When Zn4MgO5 in Cm (under biaxial strain of -0.5% in the (100) plane) is calculated with PET-OMAD-S (machine-learned potential), the mean atomic volume is 12 Å^3/atom. When Cr2ZnO4 in Fd-3m (without spin polarization) is calculated with PBEsol, the mean atomic volume is 10 Å^3/atom. In experiments on Cr2ZnO4 (Fd-3m), the volume is 10.32 Å³/atom (298 K, diffraction).